Simulation summary

Crystal  Symmetry  experiment  Theory  Remark  Longitudinal speed of sound in a polycrystal [km/s]  Transverse speed of sound in a polycrystal [km/s]  Elastic Debye temperature [K]
MgO  Fm-3m  longitudinal speed of sound = 9.68 km/s (periclase), transverse speed of sound = 6.046 km/s (rock salt, 298 K, Hill average of single-crystal elastic constants, ultrasonic pulse), Debye temperature = 942 K (periclase)  GGA-PBE  -  9.456  5.860  905.9
monoclinic Cs5KCl6  C2/m  -  LDA  -  3.252  1.843  195.4
triclinic In2Ga6P6SbAs  P1  -  GFN1-xTB (tight binding)  -  4.993  2.661  307.5
AlIn2Ga9N12  P31m  -  GFN1-xTB (tight binding)  -  5.375  2.913  406.2
zinc-blende SiGe  F-43m  -  r²SCAN  -  6.593  4.049  480.0
diamond cubic silicon  Fd-3m  longitudinal speed of sound = 9050 m/s (average value), transverse speed of sound = 5.34 km/s, Debye temperature = 640 K (diamond, 300 K)  GGA-PBEsol  -  8.696  5.139  623.1
GaAl3PSb2As  Pm  -  PET-OMAD-S (machine-learned potential)  -  4.987  2.772  314.4
tetragonal In2AlGaSb4  I-42m  -  PBE+D3(BJ)  -  3.713  2.073  216.1
Al6P2Sb3As  Cm  -  PET-OMAD-S (machine-learned potential)  -  5.325  2.964  337.0
cubic RbKPtCl6  F-43m  -  GGA-PBE  -  2.487  1.399  151.2
rock-salt sodium fluoride  Fm-3m  longitudinal speed of sound = 5.663 km/s (NaCl structure, polycrystal, derived from elastic constants and density, VRH average), transverse speed of sound = 3.33 km/s (cubic, single crystal, 298 K), Debye temperature = 474.5 K (rock salt, from elastic constants)  revPBE  -  5.382  3.215  440.4
zinc-blende mercuric sulfide  -  HgS (cinnabar, P3121): longitudinal speed of sound = 2.4 km/s, transverse speed of sound = 1.27 km/s; HgS (phase not stated): Debye temperature = 152 K (calorimetric, extrapolated to 0 K)  PET-OMat-S+D3(BJ) (machine-learned potential)  -  3.260  1.517  171.8
orthorhombic In3GaSb2P2  Amm2  -  MACE-MPA-0 (machine-learned potential)  -  3.949  2.054  220.9
zinc-blende aluminum antimonide  -  longitudinal speed of sound = 4.85 km/s (298 K), transverse speed of sound = 2.84 km/s, Debye temperature = 292 K  GGA-PBE  -  4.650  2.664  283.4
zinc-blende gallium antimonide  -  longitudinal speed of sound = 4.3 km/s, transverse speed of sound = 2.52 km/s, Debye temperature = 266 K (zincblende, 300 K)  GGA-PBEsol  -  3.949  2.224  238.8
monoclinic SnGeSi10  Pm  -  GFN1-xTB (tight binding)  -  6.927  3.802  445.0
B2 cobalt aluminide  -  Debye temperature = 630 K (calorimetric, adiabatic low-temperature calorimetry)  PET-OMat-S (machine-learned potential)  -  7.117  4.067  594.5
Cs4IBr3  Im-3m  -  GGA-PBE  -  2.180  1.224  114.2
monoclinic Sn2GeCSi8  Cm  -  PET-OMat-S (machine-learned potential)  -  5.944  3.405  400.2
cubic perovskite barium titanium oxide  -  BaTiO3 (P4mm): longitudinal speed of sound = 5.47 km/s (ceramic, poled, along poling axis), transverse speed of sound = 2.9 km/s  PET-OMAD-S+D3(BJ) (machine-learned potential)  -  7.290  4.320  617.2
monoclinic Mg2Si2As3P  C2  -  GGA-PBEsol  -  5.573  2.915  343.3
zinc-blende cadmium(II) sulfide  F-43m  CdS (P63mc): longitudinal speed of sound = 4.5 km/s (single crystal, 300 K, piezoelectrically active mode); CdS (hexagonal, class 6mm, P63mc): transverse speed of sound = 1800 m/s (piezoelectrically stiffened shear mode v4D); CdS (wurtzite, P63mc): Debye temperature = 219.32 K (from elastic constants)  GGA-PBEsol  -  4.195  1.896  218.3
monoclinic Al6SbAs4P  Cm  -  GGA-PBEsol  -  5.741  3.189  370.0
monoclinic Sn2Si3Ge5C10  C2  -  GFN1-xTB (tight binding)  -  7.626  4.426  635.5
rock-salt tin monotelluride  -  longitudinal speed of sound = 3.23 km/s (298 K), transverse speed of sound = 1750 m/s (ultrasonic pulse echo), Debye temperature = 132 K (cubic)  PET-MAD-S 1.6 (machine-learned potential)  -  3.207  1.793  186.1
3C-gallium(III) phosphide  -  longitudinal speed of sound = 6.33 km/s, transverse speed of sound = 3.75 km/s, Debye temperature = 436 K (calorimetric, low-temperature limit)  PET-MAD-S 1.6+D3(BJ) (machine-learned potential)  -  5.947  3.468  422.4
Zn4TeSe3  P-43m  -  MACE-MPA-0 (machine-learned potential)  -  4.047  2.144  243.2
monoclinic Ga2Al4AsP2Sb3  Pm  -  PET-OMat-S (machine-learned potential)  -  5.016  2.871  321.6
rock-salt BaS  Fm-3m  -  PBEsol+D3  -  4.296  2.429  254.8
B1 strontium selenide  -  -  GGA-PBE  -  4.189  2.476  259.2
zinc-blende indium(III) antimonide  -  longitudinal speed of sound = 3.59 km/s (293 K), transverse speed of sound = 1.91 km/s (293 K), Debye temperature = 207 K  GGA-PBE  doubtful  3.200  1.599  160.9
L12 LaSn3  Pm-3m  Debye temperature = 205 K (calorimetric, experimental value quoted from Bucher et al.)  rev-vdW-DF2  -  3.429  1.810  196.2